[r2SCAN+D3(BJ)] urea phase IV (CH₄N₂O), at 1 gigapascals: effective mass of electrons = 1.77 m0
[WC] hexagonal B₂Co₃Sc (space group P6/mmm): density of states within about 0.2 eV of the Fermi energy = 0.509 states/eV per atom
[PET-OMat-S (machine-learned potential)] Ti4MoC2N3 (space group R3m): K0 = 265 GPa
[M06-2X] hexagonal GaInS₃ (space group P6₁): theoretical smallest valence-to-conduction band gap at the same k-point = 5.766 eV [observed: band gap = 2.73 eV (imaging spectroscopic ellipsometry)]
[PBEsol] trigonal F₆MgZn₂ (space group P3̄1m): Hill-averaged shear modulus GH = 41.64 GPa, VRH-averaged elastic modulus E = 109.8 GPa, elastic stiffness c11 = 162.3 GPa, elastic stiffness c12 = 83.59 GPa, elastic stiffness c13 = 78.21 GPa
[PET-OMat-S (machine-learned potential)] TiPt3 (space group Pmmn): average volume per atom = 15.4 Å3/atom [observed: TiPt3 (P-3m1): volume = 14.61 Å³/atom (diffraction)]
[PET-OMAD-S (machine-learned potential)] tetragonal Te₄TiZn₂ (space group I4̄2m): average volume per atom = 29.9 Å3/atom
[r2SCAN] monoclinic C₄HfTaV₂ (space group C2/m), uniaxially strained by +3% along [100]: lattice parameter a = 10.47 angstrom, b lattice parameter = 3.069 angstrom, c-axis length = 5.335 angstrom, mass per unit volume = 10.03 g cm⁻³, nearest-neighbor distance averaged over all atoms = 2.145 angstrom, smallest first-neighbour distance of hafnium = 2.248 angstrom